Compound  Symmetry  System  Functional  Remark  Result  experiment
cubic ordered In0.125Ga0.875Sb  #216  -  PET-OMat-S (machine-learned potential)  -  ΔE_f -0.13 eV atom⁻¹  -
tetragonal Mn4Al4SiGe3  #107  -  DFT (PBEsol)  -  volume per atom 14.2 Å^3/atom  -
rhombohedral LaPtNiSn  #160  -  HISS+SOC  -  computed band gap E_g 0.00 eV  -
hexagonal Hf2CAs  #194  -  LAK  -  DOS within ~0.2 eV of E_F 0.411 states/eV per atom  -
rhombohedral SrMoO4 (strontium molybdate(VI))  #166  -  r2SCAN meta-GGA  without LO-TO splitting  highest-frequency Γ mode without LO–TO splitting 804 cm^-1  SrMoO4 (I41/a): highest zone-centre phonon = 887 cm⁻¹ (powder, Raman)
monoclinic Zr3Ti6CN2  #12  -  HSE06 hybrid DFT  -  volume per atom 15.2 Å^3/atom  -
tetragonal PtAg3  #123  -  PBEsol+SOC  -  DOS within ~0.2 eV of E_F 0.470 states/eV per atom; mean Fermi speed 6.516 10⁵ m/s  -
monoclinic Ag2Pb2Se3  #12  -  DFT (PBEsol)  without LO-TO splitting  highest-frequency Γ mode without LO–TO splitting 179 cm^-1  -
orthorhombic AuIn4  #68  -  HSE06 hybrid DFT  -  computed band gap E_g 0.00 eV  -
β-barium fluorozirconate  -  +3% isotropic strain within the (001) plane  evGW@r2SCAN  -  computed band gap E_g 11.75 eV  -
triclinic Li2ScTlS2Se2  #1  [010] axis strained by -2.25%, remaining dimensions unchanged  HSE06 hybrid DFT  without LO-TO splitting  highest-frequency Γ mode without LO–TO splitting 368 cm^-1  -
tetragonal PtPdNi2Si2  #99  -  WC  -  DOS within ~0.2 eV of E_F 0.151 states/eV per atom  -